Calculated properties

## rutile SnO2
CHGNet 0.3.0 (machine-learned potential) results
cell volume per atom: 12.6 A^3/atom
experimental value: volume = 11.97 Å³/atom (diffraction)

## rock-salt SrS in Fm-3m, +2.4% biaxial strain in the (001) plane
DFT (LDA) results
harmonic average of the effective mass of holes over crystal directions: 0.499 m_0
strain energy per atom: 12.15 meV atom⁻¹
mean in-plane stress σ_∥ (positive = tensile): 3.091 GPa

## tetragonal NiCoSi2 in P4/mmm
DFT (PBEsol) results
D(E) averaged from about 0.2 eV below to about 0.2 eV above E_F: 0.543 states/eV per atom
⟨v_F⟩: 3.831 10⁵ m/s
Voigt–Reuss–Hill shear modulus: 45.02 GPa
aggregate Young's modulus Y (VRH): 126.3 GPa
C11: 245.7 GPa
C12: 208.1 GPa

## tetragonal YGaN2 in P-4m2, +1.5% biaxial strain in the (110) plane, other dimensions held
DFT (PBE) results
electron band mass: 0.22 m_0

## tetragonal KLiTe in P4/nmm, at 4 GPa
DFT (PBEsol) results
remark: without LO-TO splitting
maximum zone-center phonon frequency (no LO-TO splitting): 380 cm-1

## wurtzite AlP in P63mc
optB88-vdW results
harmonic average of the effective mass of holes over crystal directions: 0.459 m_0

## NiAs-type TiAs
DFT (LDA) results
lowest optical-branch frequency at the BZ center (negative for an imaginary mode): 193.8 cm-1

## trigonal InGaAsP3 in P3m1
LAK results
D(E) averaged from about 0.2 eV below to about 0.2 eV above E_F: 0.112 states/eV per atom